First-principles data

Within PBE+D3(BJ), O replacing N in cubic Ge3N4 [I-43d] (on 1 of 16 sublattice sites) is found to have a computed maximum gap around the Fermi energy of 1.421 eV and a computed energy of the lowest unoccupied state relative to the highest occupied state of 0.000 eV.

Within rVV10, a neutral H interstitial in TaNbC2 [R-3m] (28-atom cell, from the pure elements) (remark: doubtful: it includes the strain energy of another functional's geometry) is found to have a formation energy of 2.03 eV.

Within DFT (PBEsol), trigonal AlWN2 [P3m1] is found to have a mean atomic volume of 11.0 Å^3/atom.

Within DFT-LDA, the (10-11) surface of Mo2N [R-3m] (7.3 Å film) is found to have a computed band gap of 0.00 eV. In experiments on bulk Mo2N (phase not stated), the band gap is 0 eV (a metal, no gap).

Within rigid-ion Morse (force field), monoclinic ordered Sn0.5Ge0.5O2 [P21/c] is found to have a mean atomic volume of 10.0 Å^3/atom.

Within DFT (PBEsol), the (110) surface of PtNiAl2 [Pmmm] (10.6 Å film) (remark: doubtful: it includes the strain energy of another functional's geometry) is found to have a specific surface energy of 1.51 J m⁻².

The (010) face of monoclinic ordered In0.2Ga0.4Al0.4As [Cm] (t_film = 4.1 Å) was studied in PBE+D3(BJ) (remark: doubtful: it includes the strain energy of another functional's geometry), where its specific surface energy equals 0.68 J m⁻².

The (010) face of monoclinic RuCoNa2O4 [C2/m] (t_film = 7.6 Å) was studied in r2SCAN meta-GGA, where its net magnetization equals 0.61 μB per atom.

Within PET-OMat-S (machine-learned potential), neutral antisite Si on the Ge sublattice (next to 1 Ge and 3 Si) in hexagonal ordered Ge0.75Si0.25 [P63mc] (32-atom cell, Ge-rich growth conditions) is found to have a formation energy of -0.03 eV.

The (010) face of orthorhombic PdPtSi2 [Pmc21] (t_film = 12.2 Å) was studied in DFT-LDA, where its WF equals 4.90 eV.

Within HSE06 hybrid DFT, a neutral N vacancy (site 8 of 8) in SnGe3Si2N8 [Pm] (28-atom cell) (remark: doubtful) is found to have a computed maximum gap around the Fermi energy of 1.721 eV, a cell spin magnetic moment of 0.033 μ_B and a maximum spin magnetic moment on a single atom of 0.003 μ_B.

Within PET-OMat-S (machine-learned potential), trigonal ordered SnSi1.5Ge0.5C2 [P3m1] is found to have a G_H of 82.92 GPa, a Young's modulus E in the Hill approximation of 205.0 GPa, a C11 of 230.5 GPa, a C12 of 70.30 GPa, a C13 of 67.36 GPa and a C33 of 302.5 GPa.

The (010) surface of Ta2WMo [Immm] (9.2 Å film) was studied in WC (remark: doubtful: it includes the strain energy of another functional's geometry), where its specific surface energy equals 2.84 J m⁻².

As replacing Te (next to 3 Hf) in monoclinic ZrHf2Se3Te3 [Cm] (11.1% As doping) was studied in PBE+D3(BJ), where its lattice parameter a equals 14.27 angstrom, its unit-cell edge length b equals 3.788 angstrom, its c-axis lattice parameter equals 9.098 angstrom, its average distance from the impurity site to the 3 nearest atoms equals 2.641 angstrom and its relative change in mean atomic volume equals -2.292 %.

Within DFT (PBEsol), the (11-20) surface of Ga2Al3AsSb4 [R3m] (8.6 Å film) is found to have an ionisation energy of 4.83 eV.

Within PET-OMat-S (machine-learned potential), tetragonal Al2PN [P-4m2] is found to have a bulk modulus B of 120 GPa.

A freestanding sheet of 1T-TiTe2 [P-3m1] (4L) was studied in DFT-LDA, where its WF equals 5.10 eV. In the lab, TiTe2 (1T-CdI2 type, P-3m1) shows a work function of 5.5 eV ((001) face, very-low-energy electron diffraction).

Within DFT (PBE), Hf3Si3N8 [Imm2] (remark: doubtful: it includes the strain energy of another functional's geometry) is found to have a ΔE_f of -0.97 eV atom⁻¹.

The (10-10) face of alpha-CaGe2 (t_film = 10.4 Å) was studied in DFT (PBEsol), where its specific surface energy equals 0.99 J m⁻².

Within r2SCAN meta-GGA, orthorhombic W2MoO9 [Cmmm] is found to have a G_H of 119.1 GPa, a Young's modulus E in the Hill approximation of 295.0 GPa, a maximum phonon frequency at Γ (simulation cell) of 978.9 cm⁻¹, a ν_H of 0.238, a longitudinal sound velocity v_l (polycrystalline) of 7.843 km s⁻¹ and a speed of sound (shear waves, polycrystal) of 4.596 km s⁻¹.

hexagonal TaSiC2 [P63mc] was studied in AM05, where its electronic density of states near the Fermi level (within about 0.4 eV) equals 0.338 states/eV per atom.

Within r²SCAN+rVV10, NbSi3C4 [R3m] is found to have an electronic density of states near the Fermi level (within about 0.2 eV) of 0.348 states/eV per atom.

Within PET-OMAD-S+D3(BJ) (machine-learned potential), tetragonal ordered Na0.5Li0.5Cl [P4/mmm] is found to have a bulk modulus B of 33 GPa.

A slab model of the (11-20) surface of GeTe (ca. 13 Å thick, outermost germanium exchanged for lead) was studied in DFT-LDA, where its computed band gap equals 0.45 eV.

Within rSCAN, the neutral B self-interstitial in hexagonal BP [P-6m2] (36-atom cell, P-rich growth conditions) (remark: doubtful: it includes the strain energy of another functional's geometry) is found to have a formation energy of 3.05 eV.

Neutral H at an interstitial site in tetragonal NiS [P42/mmc] (32-atom cell, S-rich growth conditions) was studied in PET-MAD-S 1.6 (machine-learned potential), where its formation energy equals 0.19 eV.

Neutral H at an interstitial site in rhombohedral ordered Cd0.5Zn0.5S [R3m] (28-atom host supercell) was studied in DFT (PBE), where its maximum host-atom displacement equals 0.503 angstrom.

Within rSCAN, the (110) surface of KNaH2 [P4/mmm] (10.3 Å film) is found to have an ionisation energy of 4.01 eV.

monoclinic ordered Si0.75Ge0.25 [Cc] was studied in GFN1-xTB (tight binding), where its mean atomic volume equals 20.8 Å^3/atom.

Within r2SCAN meta-GGA, the (110) face of tetragonal TaVC2 [P4/mmm] (t_film = 8.7 Å) (remark: doubtful: it includes the strain energy of another functional's geometry) is found to have a specific surface energy of 1.44 J m⁻².

Within DFT (PBEsol), a slab model of the (10-10) surface of FeSe (ca. 10 Å thick, outermost selenium exchanged for tellurium) is found to have an average nearest-neighbor distance of 2.473 angstrom, a thickness between the outermost atoms of 9.064 angstrom and a nearest-neighbour separation between a substitutional atom and the host film of 2.621 angstrom.

monoclinic ordered Mg0.2Zn0.8S0.2Se0.8 [Cm] was studied in HSE06@PBE, where its computed maximum gap around the Fermi energy equals 2.329 eV and its computed energy of the lowest unoccupied state relative to the highest occupied state equals 2.329 eV.